Simulation summary

According to DFT (r2SCAN), rhombohedral Al3W8N16 (aluminum tungsten nitride) in R-3m has a bulk modulus of 326 GPa. According to r2SCAN+U, the (001) surface of SrCuGaTeO6 in P-1 has a surface energy of 0.31 J/m². At the DFT (r2SCAN) level, Tl2AgAuHfTe4 in Pccm shows a volume of 33.1 Å³ per atom. According to G0W0 with spin-orbit coupling, BaNb2O3(PO4)2 in R-3m has a computed band gap of 4.18 eV. Experimentally, it has a band gap of 3.55 eV (powder, UV/Vis spectroscopy). According to DFT (r2SCAN), trigonal Zr2TlO (zirconium thallium oxide) in P-3m1 has a volume of 18.1 Å³ per atom. At the hybrid DFT (HSE06) level, tetragonal CdBeSe2 (cadmium beryllium selenide) in P41212 shows a computed band gap of 2.88 eV. At the r2SCAN+rVV10 level, a triclinic Mg7MoInSn7Sb16(01-1) slab in P1 shows a surface energy of 0.53 J/m². At the diffusion Monte Carlo on cohesion (with LDA's fixed nodes) level, NaGeB3 in R-3m shows a cohesive energy by diffusion Monte Carlo of 4.66 eV per atom. According to r2SCAN+rVV10, rhombohedral intermetallic La2TaRu3 in R-3m has a formation energy of -0.21 eV per atom. According to DFT (r2SCAN), the (100) surface of Pd16B3 in C2/c has a work function of 4.77 eV. At the hybrid DFT (HSE06) level, triclinic V12O13 (vanadium oxide) in P-1 shows a net magnetic moment of 0.00 μB per atom. According to DFT (r2SCAN), a (101)-oriented surface of monoclinic Sc2CoRhGe2 (scandium cobalt rhodium germanide) in P21/m has a surface energy of 1.45 J/m². At the DFT (r2SCAN) level, orthorhombic Ta3Ru12Ga10Ge (tantalum ruthenium gallium germanide) in Cmmm shows a volume of 14.1 Å³ per atom. According to r2SCAN+rVV10, rhombohedral InTe (indium telluride) in R3m has a formation energy of -0.44 eV per atom. Experimentally, InTe (I4/mcm) has a formation enthalpy of -0.369 eV/atom (298.15 K, direct synthesis in a calorimetric bomb). At the PBEsol+U+V level, CrVO4-III (element: Cr) shows a mean U by linear response of 6.86 eV, a mean V to the ligands by linear response of 1.33 eV and a d share of the valence-band top by PBEsol+U+V of 12 %. According to DFT (r2SCAN), Ho4Si3B8 in P21 (no spin) has a volume of 13.2 Å³ per atom.